First-principles data

holmium thiophosphate [No. 142] by HSE06 (remark: 4f levels left out) => calculated band gap 3.2 eV
ScMgSb [No. 129] by r2SCAN => calculated band gap 0.0 eV
GaTiV$_3$Se$_8$ [No. 160] by r2SCAN => calculated band gap 0.1 eV
NaAgReCl6 [P-31c] by HSE06 => calculated band gap 2.8 eV
UZrS4 [C2/m] by HSE06 => calculated band gap 1.6 eV
SbAs [P213] by HSE06 => calculated band gap 0.8 eV [measured: SbAs (R3m): band gap = 0 eV (metallic, no gap)]
Pb$_2$(HF$_2$)(PF$_6$)F$_2$ [No. 2] by HSE06 => calculated band gap 7.0 eV
RbKBiO$_3$ [No. 15] by HSE06 => calculated band gap 0.0 eV
C$_4$H$_{12}$N$_6$O$_4$S$_2$ [No. 15] by HSE06 => calculated band gap 3.0 eV
BaPtPuS3 [Cmcm] by HSE06 => calculated band gap 0.5 eV
C32H36N2 [P-1] by HSE06 => calculated band gap 2.1 eV
LiVCl2F4 [I4/mmm] by HSE06 => calculated band gap 2.3 eV